DFT (PBEsol) gives monoclinic TaWMo2N2 in P2_1/m, No. 11 (+3% uniaxial strain along [100]) a mean atomic volume of 12.1 Å3/atom.

PW91 gives tetragonal GaAlSb2 in P-4m2, No. 115 a mean atomic volume of 29.9 Å3/atom.

DFT (PBE) gives monoclinic ScInO2Se in P2/m, No. 10 (at 10 GPa) a mean atomic volume of 15.7 Å3/atom.

r2SCAN meta-GGA gives monoclinic CoIr2NiSi4 in Pm, No. 6 (at 12 GPa) a mean atomic volume of 12.3 Å3/atom.

DFT (PBEsol) gives monoclinic ScGaO3 in C2/m, No. 12 (-1% uniaxial strain along [100]) a mean atomic volume of 11.7 Å3/atom.

PBE+D3(BJ) predicts that trigonal ZrMoS3Te in P3m1, No. 156 has a mean atomic volume of 20.4 Å3/atom.

PBE+D3(BJ) predicts that orthorhombic WMo3S8 in Pmm2, No. 25 (+1.5% biaxial strain in the (010) plane) has a mean atomic volume of 17.7 Å3/atom.

DFT (PBE) predicts that LuMnSi2 in Pnma has a mean atomic volume of 15.8 Å3/atom.

DFT-LDA gives trigonal SnZn3O4 in P3m1, No. 156 a mean atomic volume of 12.9 Å3/atom.

revTPSS predicts that tetragonal STO has a mean atomic volume of 12.1 Å3/atom. In the lab, it shows a volume of 11.84 Å³/atom (diffraction).

DFT-LDA gives monoclinic Al4PAs2Sb in Pm, No. 6 (+2.4% uniaxial strain along [001]) a mean atomic volume of 23.4 Å3/atom.

PET-OMat-S (machine-learned potential) predicts that cubic NiZrF6 in Fm-3m, No. 225 has a mean atomic volume of 16.5 Å3/atom.

PET-MAD-S 1.6 (machine-learned potential) predicts that monoclinic CuIn4 in C2/m, No. 12 (at 6 GPa) has a mean atomic volume of 20.5 Å3/atom.

DFT (PBE) gives orthorhombic Zn6CN2Te in Pmn2_1, No. 31 a mean atomic volume of 19.7 Å3/atom.

r2SCAN+rVV10 gives AlBSb2 in P-6m2 a mean atomic volume of 29.9 Å3/atom.

DFT (PBEsol) gives wurtzite ZnSe in P63mc a mean atomic volume of 22.4 Å3/atom. Measurements on it find a volume of 22.39 Å³/atom (diffraction).